First-principles data

Stillinger-Weber (force field) predicts that ordered Hg0.25Zn0.75S (space group Pm) (at 4.5 GPa) has a cell volume per atom of 20.1 A^3/atom.
HSE06@PBE predicts that an ultrathin sheet of ordered GeSe0.5Te0.5 (+3% biaxial strain in its plane) has a calculated min. direct gap of 1.226 eV.
GGA-PBEsol predicts that rock-salt KCl has a density of 2.042 g/cm^3, an average nearest-neighbor distance ⟨d_NN⟩ of 3.118 Å, a lattice parameter along the a axis of 6.236 Å and an avg. NN distance at the Cl site (6 neighbors) of 3.118 Å. Measurements on it find a density of 1984 kg/m³, or 1.984 g/cm³ (sylvine) and a = 6.278 Å (NaCl structure).
GGA-PBEsol predicts that thortveitite-type Cd2As2O7 (space group C2/m) has a density of 5.292 g/cm^3, an average nearest-neighbor distance ⟨d_NN⟩ of 1.800 Å, a lattice parameter along the a axis of 6.984 Å, a length of lattice vector b of 9.097 Å, a c-axis lattice parameter of 4.906 Å and a conventional-cell β of 101.6 deg. When it is measured, a = 6.945, b = 9.037, c = 4.853 Å (X-ray diffraction, on the paper's own axes).
GGA-PBEsol gives SnCdGe2N4 (space group Cm) (remark: doubtful: the gap is so narrow that the bands may be inverted) an effective mass of electrons of 0.43 mₑ.
rigid-ion Morse (force field) predicts that SnSiO4 (space group P21) (+3.6% uniaxial strain along [100]) (remark: doubtful: it relaxed to a cell whose proportions differ from the given one's by over 8%) has an energy relative to the unstrained structure of 2.012 meV/atom and a uniaxial stress (+ tensile, − compressive) of 1.067 GPa.
PET-MAD-S 1.6 (machine-learned potential) predicts that wurtzite MgS (space group P63mc) has a cell volume per atom of 22.7 A^3/atom. As measured, MgS (Fm-3m) has a volume of 17.61 Å³/atom (diffraction).
HSE06@PBE predicts that zavaritskite (BiOF) (space group P4/nmm) has a calculated band gap E_g of 4.57 eV. Experiment gives it a band gap of 3.6 eV (approximate value).